Computed values

* Rh in C2/m, #12: r2SCAN meta-GGA calculated bandgap energy 0.0 eV; vs measured: Rh (phase not stated): band gap 0 eV (a metal, no gap)
* Ca2AgN in R-3m, #166: HSE06 hybrid DFT calculated bandgap energy 0.0 eV
* La2Gd2Si2O7S3 in I41/amd, #141: PBEsol ΔSCF, scaled to measurement estimated lowest 4f→5d absorption energy of Ce³⁺ 3.50 eV
* Sr2(O2)(OH)2 in C2/m, #12: r2SCAN meta-GGA rigidity modulus 12 GPa, elastic modulus (E) 32 GPa
* Ti2ZnN MAX phase: r2SCAN meta-GGA formation energy from the elements -1.1 eV atom⁻¹
* Li2PdAl in P42/mmc, #131, (111) surface: r2SCAN meta-GGA surface energy 1.1 J/m²
* Rh3In6Te in Fmm2, #42: r2SCAN meta-GGA bulk modulus B0 101 GPa
* CuTaN2 in Pna21, #33: HSE06 hybrid DFT calculated minimum direct band gap 2.75 eV, calculated band gap including spin-orbit coupling 2.46 eV, mass per unit volume 8.84 g cm⁻³, E_compound − E_competing phases 224 meV atom⁻¹; vs measured: CuTaN2 (R-3m): optical gap 1.5 eV (powder, diffuse reflectance)
* Cs2In6Ge3Te14 in P-3m1, #164: r2SCAN+rVV10 mass per unit volume 5.22 g cm⁻³, E_compound − E_competing phases -9 meV atom⁻¹, atomisation energy per atom 3.09 eV atom⁻¹; vs measured: density 5.3 g/cm³ (trigonal, X-ray density)
* LaNdWO6 in I41cd, #110: r2SCAN meta-GGA rigidity modulus 48 GPa, elastic modulus (E) 126 GPa
* AlNbBr8 in Cmcm: the study of doping limits (r2SCAN+rVV10, against HSE06's band edges) n-type doping limit below the conduction band minimum -0.49 eV
* 2H-NbS2 in P63/mmc, #194: r2SCAN meta-GGA mass per unit volume 4.24 g cm⁻³, atomisation energy per atom 5.31 eV atom⁻¹; vs measured: density 4.41 g/cm³ (hexagonal); NbS2 (phase not stated): cohesive energy 5.68 eV per atom
* Ta3Ru8Sn5 in C2/m, #12: r2SCAN meta-GGA formation energy from the elements -0.3 eV atom⁻¹
* K2CdTe2 in Ibam, #72, (120) surface: r2SCAN+rVV10 surface energy 0.3 J/m²
* NaAu3TiTe4 in P-43m: HSE06 hybrid DFT calculated bandgap energy 1.5 eV
* ordered ZnSe0.2S0.8 in I-4m2, #119: r2SCAN meta-GGA (remark: no self-trapped carrier was found) self-trapping energy EST of a hole 0.00 eV
* CoCrO4 in R-3, #148: r2SCAN+U+rVV10 bulk modulus B0 12 GPa
* X2-Y2SiO5: HSE06 hybrid DFT calculated minimum direct band gap 6.50 eV; vs measured: optical gap 6.69 eV (8 K)
* Ti3WSiB7 in Cmcm, #63: DFT (PBEsol) calculated bandgap energy 0.0 eV
* VS2 in P1: r2SCAN+U+rVV10 volume per atom 19 Å³ per atom
* Ni3In2Bi in P6/mmm, #191: r2SCAN meta-GGA mass per unit volume 9.50 g cm⁻³, E_compound − E_competing phases 72 meV atom⁻¹, atomisation energy per atom 3.58 eV atom⁻¹, electronic density of states at the Fermi level N(EF) 0.47 per eV per atom
* CaIn2As2 in P63/mmc, #194: r2SCAN+rVV10 mass per unit volume 5.26 g cm⁻³, E_compound − E_competing phases -53 meV atom⁻¹, atomisation energy per atom 3.49 eV atom⁻¹
* CuReO4 in I41/a, #88: r2SCAN+U+rVV10 mass per unit volume 6.73 g cm⁻³, E_compound − E_competing phases 56 meV atom⁻¹; vs measured: CuReO4 (phase not stated): density 5.7 g/cm³
* KCuIn2O4 in P-3m1: HSEsol volume per atom 14 Å³ per atom
* Al16P8I13Br11 in P1, #1: r2SCAN meta-GGA formation energy from the elements -0.9 eV atom⁻¹
* ordered GeSe0.75S0.25 in Pm, #6: r2SCAN+D4 volume per atom 23 Å³ per atom
* Y2MgSiO6 in P21/c: r2SCAN meta-GGA net magnetic moment μ 0.0 Bohr magnetons per atom
* Li2MgCl4 in P4122: r2SCAN+rVV10 rigidity modulus 15 GPa, elastic modulus (E) 39 GPa
* ordered Ga0.5Al1.5O3 in Cm, #8: r2SCAN meta-GGA mass per unit volume 4.26 g cm⁻³, E_compound − E_competing phases 19 meV atom⁻¹, atomisation energy per atom 6.04 eV atom⁻¹
* Cs2LiSbBr6 in Fm-3m, #225: the study of doping limits (r2SCAN+rVV10, against HSE06's band edges) n-type doping limit below the conduction band minimum 1.81 eV
* Ba11Bi4Te5 in Cc, #9, neutral point defect V_Te: r2SCAN+rVV10 M_tot(with vacancy) − M_tot(pristine) 0.00 μB
* ordered Mg0.8Cd0.2S in I-4, #82: an optimally tuned hybrid (PBE-based) tuned short-range Fock exchange fraction α 36.4 %, Wannier function spread (tuning orbital) 2.36 Å²